When YCo3B [Pm-3m] is calculated with r2SCAN meta-GGA, the average volume per atom is 12.4 Å³/atom.
We ran r2SCAN meta-GGA on Ca3Ru6Ga2Ge4 [I4/mmm] and found that its average volume per atom is 18.1 Å³/atom.
We ran r2SCAN meta-GGA on KRh3PbS2 [R-3m] and found that its average volume per atom is 22.8 Å³/atom.
When Ca2GeSiN4 [Cm] is calculated with HSE06 hybrid DFT, the average volume per atom is 12.5 Å³/atom.
When CaLaF5 [P212121] (no spin) is calculated with r2SCAN meta-GGA, the average volume per atom is 14.4 Å³/atom.
When Mn2F5 [C2221] is calculated with r2SCAN+U, the average volume per atom is 12.3 Å³/atom.
We ran r2SCAN+D4 on Bi2Ge2Po2Te3 [P3m1] and found that its average volume per atom is 32.2 Å³/atom.
When Fe5Zn2P [I4/mcm] is calculated with r2SCAN meta-GGA, the average volume per atom is 12.4 Å³/atom.
When CsIrO4 [C2/c] is calculated with r2SCAN meta-GGA, the average volume per atom is 21.1 Å³/atom.
When K4ThO4 [C2/m] is calculated with r2SCAN meta-GGA, the average volume per atom is 20.9 Å³/atom.
When AuCl [Ibam] is calculated with r2SCAN+D4, the average volume per atom is 25.2 Å³/atom.
We ran r2SCAN meta-GGA on ordered Cs0.5Li0.5F [Fd-3m] and found that its average volume per atom is 17.7 Å³/atom. As measured, Cs0.5Li0.5F (C2/c) has a volume of 17.88 Å³/atom (diffraction).
When WMnB [P4/m] is calculated with r2SCAN meta-GGA, the average volume per atom is 11.1 Å³/atom.
When Pt2TeI2 [I-4m2] is calculated with r2SCAN+D4, the average volume per atom is 30.5 Å³/atom.
When Rb2LiFeCl6 [Fm-3m] is calculated with r2SCAN+U+rVV10, the average volume per atom is 24.0 Å³/atom.
When TiNbCo [Fmmm] is calculated with DFT (PBE), the average volume per atom is 15.2 Å³/atom.